At the r2SCAN level, KLaTe2 (R3m) shows an E_form of -1.75 eV per atom.
At the r2SCAN level, HfTaNbC3 (Imm2) (-0.5% uniaxial strain along [100]) (remark: without LO-TO splitting) shows a highest Γ-point phonon frequency of 651 cm⁻¹.
According to r²SCAN+rVV10, Al3BP4 (R3m) has a calculated electronic band gap of 1.43 eV.
According to PBEsol, HfTiNbAu (P4mm) has an a-axis lattice constant of 3.320 Å, a c-axis lattice parameter of 6.456 Å, a D_calc of 12.05 g/cm³ and an avg. NN distance rNN of 2.816 Å.
At the PBEsol level, MnScAlS2Se2 (P1) (remark: doubtful: the cell and its end members may not have kept one structure) shows an energy relative to the composition-weighted average of MnSc2S2Se2 and MnAl2S2Se2 in their P1 forms of 8.019 meV/atom.
At the SevenNet-0 (machine-learned potential) level, PdCo8 (I4/mmm) (+3% biaxial strain in the (001) plane) shows an average volume per atom of 11.5 Å^3/atom.
According to DD-PBE0, hexagonal gallium monosulfide (+1% uniaxial strain along [11-20]) has a calculated lowest direct bandgap of 2.757 eV. Measurements on unstrained GaS (P63/mmc) find a smallest direct gap of 2.8 eV (298 K, approximate one-photon absorption edge).
At the HSE06 level, MgCu2GeTe4 (I-42m) shows a calculated electronic band gap of 0.99 eV.
At the PET-MAD-S 1.6 (machine-learned potential) level, KSrHgP (F-43m) shows a GH of 18.26 GPa, an isotropic Young's modulus in the Voigt–Reuss–Hill (VRH) scheme of 46.33 GPa, a second-order elastic constant C11 of 60.30 GPa, a second-order elastic constant C12 of 19.94 GPa, a second-order elastic constant C44 of 17.08 GPa and a polycrystalline Poisson's ratio ν (Hill average) of 0.269.
According to PET-MAD-S 1.6 (machine-learned potential), PbHg2MgTe2S2 (C2) has a B0 of 34 GPa.
According to LDA, Mg2Cu3Ge (R-3m) has an E_form of -0.21 eV per atom.
According to r2SCAN, L21 TiCu2Al (-1.6% biaxial strain in the (001) plane) has a D_calc of 6.329 g/cm³, an avg. NN distance rNN of 2.583 Å, a shortest Ti nearest-neighbour distance of 2.583 Å, a d_max from Ti to its first coordination shell of 2.583 Å and a lattice strain Δd/d0 of the (001) planes of 2.330 %.
At the PET-OMat-S+D3(BJ) (machine-learned potential) level, scandium oxysulphide (Sc2O2S) (P-3m1) (-1.5% uniaxial strain along [0001]) shows an E(ε) − E(0) of 1.696 meV/atom and a uniaxial stress σ (positive in tension) of -2.682 GPa.
According to PET-OMat-S+D3(BJ) (machine-learned potential), LiNbO2 (P63/mmc) (-3% uniaxial strain along [11-20]) has an average volume per atom of 9.4 Å^3/atom. In the lab, unstrained LiNbO2 (P63/mmc) shows a volume of 9.66 Å³/atom (diffraction).
According to LDA, MgZn3Se3Te (R3m) has an effective mass of electrons of 0.10 m0.
According to PBEsol, Ge6STe5 (P-3m1) (remark: without LO-TO splitting) has a highest Γ-point phonon frequency of 202 cm⁻¹.